Calculated properties

Hg3Zn2Se5 in Cm / DFT-PBEsol / atomic volume 26.1 A^3/atom
CoAg2Cu2 in I4/mmm, -1% biaxial strain in the (001) plane / DFT-PBEsol / atomic volume 13.3 A^3/atom
C10H9NO2 in P21, at 2 GPa / PET-OMAD-S+D3(BJ) (machine-learned potential) / wavenumber of the lowest-lying optical phonon at the Brillouin zone centre (negative if imaginary) 50.58 1/cm
Nd4InTe2S in I4/mmm, on the lattice of La4InTe2S / DFT-PBEsol / magnetic moment per atom 1.79 μB/atom
C10Cl8 in P21/c / rVV10 / atomic volume 17.8 A^3/atom [expt.: volume = 17.53 Å³/atom (100 K, diffraction)]
MnGe4S5 in I4, on the lattice of MnGe4Se5 / DFT (r2SCAN) / elastic stiffness constant C11 42.54 GPa / elastic stiffness constant C12 4.74 GPa / elastic stiffness constant C13 -0.91 GPa / elastic stiffness constant C33 60.33 GPa / elastic stiffness constant C44 -10.34 GPa / largest atomic spin magnetic moment 4.458 μ_B
Ag2ZnSnSeTe3 in Cm / MACE-MPA-0 (machine-learned potential) / atomic volume 31.6 A^3/atom
MoRu4Al3 in Fmmm / DFT (LDA) / electronic DOS in a window of about ±0.4 eV centered on the Fermi energy 0.468 states/eV per atom
Cd3ZnSe3Te in Pm / DFT (r2SCAN) / lattice parameter a 7.078 Å / unit-cell parameter b 4.337 Å / length of lattice vector c 7.493 Å / ρ 5.539 g/cm3 / mean nearest-neighbor separation 2.580 Å / conventional-cell β 90.32 degrees
IrPt4Al5 in P4/mmm / hybrid DFT (HSE06) / computed band-gap energy 0.00 eV
Cr2N in I41/amd / r2SCAN+rVV10 / E_f -0.24 eV per atom [expt.: Cr2N (P-31m): formation enthalpy = -114.22 kJ/mol, or -0.39461 eV/atom (298 K)]
MgZnO2 in R-3m / DFT (LDA) / computed lowest direct band-gap energy E_dir 2.849 eV [expt.: MgZnO2 (alloy, P63mc): band gap = 4.5 eV (film)]